We ran SevenNet-0 (machine-learned potential) on TiNb3C2 (space group P3m1) and found that its ΔEf is -0.59 eV atom⁻¹.
When lead(IV) oxide (PbO2) (space group Pnma, orthorhombic) is calculated with r2SCAN+rVV10, the atomic volume is 13.1 Å³/atom. Experiment gives PbO2 (P42/mnm) a volume of 13.87 Å³/atom (diffraction).
When HfCoNiGa (space group Imm2, orthorhombic) is calculated with PBEsol, the theoretical electronic band gap is 0.00 eV.
When 2H-tungsten diselenide (space group P6_3/mmc, hexagonal) is calculated with r2SCAN+D3(BJ), the atomic volume is 20.5 Å³/atom. In the lab, it shows a volume of 20.26 Å³/atom (diffraction).